rhodium aluminum bromide (RhAlBr<sub>6</sub>) (C2, #5) by mBEEF (remark: doubtful) => CBM effective mass 3.27 m0
Ge<sub>5</sub>C<sub>3</sub> (Cm, #8), (001) plane strained biaxially by -1% by HSE06 => volume per atom 14 Å³/atom
PbGeSe<sub>2</sub> (P4/nmm, #129) by HSE06 => formation energy from the elements -0.3 eV per atom
CaSc2O4 (Fd-3m) by MACE-MPA-0+D3(BJ) (machine-learned potential) => longitudinal acoustic velocity (polycrystalline average) 7.394 km s⁻¹, transverse sound velocity v<sub>t</sub> of the polycrystalline aggregate 3.554 km s⁻¹, Debye temperature from elastic constants 501.4 K
CaRbSbBr<sub>6</sub> (P312, #149) by PBEsol (remark: without LO-TO splitting) => highest-frequency Γ mode without LO–TO splitting 214 1/cm
cesium potassium sulfide (Cs<sub>3</sub>KS<sub>2</sub>) (P-4m2, #115) by PBEsol => Debye temperature from elastic constants 127.4 K
Ti-Nb compound TiNb<sub>3</sub> (P4/nmm, #129) by PBEsol => mass density 7.857 g/cm³, average distance from each atom to its closest neighbor 2.805 Å, lattice constant a 3.269 Å, cell parameter along the c axis 12.92 Å, Nb-site bond distance averaged over the first neighbor shell 2.960 Å
tantalum germanide (Ta<sub>2</sub>Ge<sub>3</sub>) (I4/mmm, #139) by PBEsol (remark: without LO-TO splitting) => highest-frequency Γ mode without LO–TO splitting 198 1/cm
sodium aluminum indium hydride (Na<sub>2</sub>AlInH<sub>8</sub>) (Amm2, #38) by PBEsol => CBM effective mass 0.65 m0
zinc hafnium nitride (ZnHfN<sub>2</sub>) (I4<sub>1</sub>/amd, #141) by rSCAN (remark: doubtful: it includes the strain energy of another functional's geometry) => ΔE (vs. P3m1 phase) 67.51 meV atom⁻¹
Ta-Cu compound TaCu<sub>2</sub> (I4/mmm, #139) by r2SCAN => lowest zone-center optical phonon frequency (negative if imaginary) 142.9 1/cm
Cr3Si-type PtTi<sub>3</sub>, (111) plane strained biaxially by -1% by PET-OMAD-S (machine-learned potential) => strain-induced change in total energy 2.729 meV atom⁻¹, ⟨σ<sub>∥</sub>⟩ (tension positive) -2.864 GPa
Nb-In-Sn compound Nb<sub>6</sub>InSn (Pm-3, #200), [001] axis strained uniaxially by +2% by optB88-vdW => computed band-gap energy 0.0 eV
Ba<sub>4</sub>Si<sub>3</sub>GeO<sub>12</sub> (P1, #1) by HSE06 => transverse sound velocity v<sub>t</sub> of the polycrystalline aggregate 2.572 km s⁻¹, Debye temperature from elastic constants 335.3 K
1T-NbTe<sub>2</sub>, [1-100] axis strained uniaxially by -0.5% by rev-vdW-DF2 => volume per atom 28 Å³/atom; vs experiment: unstrained NbTe2 (C2/m): volume 26.20 Å³/atom (diffraction)
VGeSb (I4mm) by r2SCAN => mass density 7.955 g/cm³, average distance from each atom to its closest neighbor 2.699 Å, lattice constant a 3.417 Å, cell parameter along the c axis 8.772 Å, Sb-site bond length averaged over the 10 nearest neighbours 2.875 Å
Ta-Ru-Co compound TaRuCo (P6<sub>3</sub>/mmc, #194), under uniaxial strain of +3% in the [0001] direction, other dimensions fixed by MACE-MPA-0 (machine-learned potential) => strain-induced change in total energy 16.32 meV atom⁻¹, applied uniaxial stress (σ > 0 for tension) 11.77 GPa
barium aluminum niobium oxide (Ba<sub>2</sub>AlNbO<sub>6</sub>) (Fm-3m, #225), external pressure of 1.5 GPa by HISS+SOC => computed direct band gap 5.198 eV
SrAu4In (F-43m) by r2SCAN-L => computed band-gap energy 0.0 eV
Ag3InCu2Sn2 (Amm2) by HSE06 (remark: doubtful: it relaxed to a cell whose proportions differ from the given one's by over 8%) => mean density of states in a window of roughly ±0.2 eV centred on E<sub>F</sub> 0.230 states/eV per atom
cesium bromide (CsBr) (P6<sub>3</sub>/mmc, #194), starting prototype: wurtzite by GW (G0W0@HSE06) => computed direct band gap 6.986 eV; vs experiment: CsBr (Pm-3m): band gap 7.18 eV
Hf2SnS2Se4 (P3m1), +3% biaxial strain in the (0001) plane, other dimensions held by rVV10 => computed direct band gap 1.014 eV
pyrite-type ZnO<sub>2</sub>, (001) plane strained biaxially by +2% by PET-OMat-S (machine-learned potential) => strain-induced change in total energy 4.620 meV atom⁻¹, ⟨σ<sub>∥</sub>⟩ (tension positive) 3.496 GPa
cesium vanadium nitride (CsVN<sub>2</sub>) (Fd-3m, #227) by PBEsol+SOC => ω<sub>max</sub>(Γ) of the simulation cell 1036 1/cm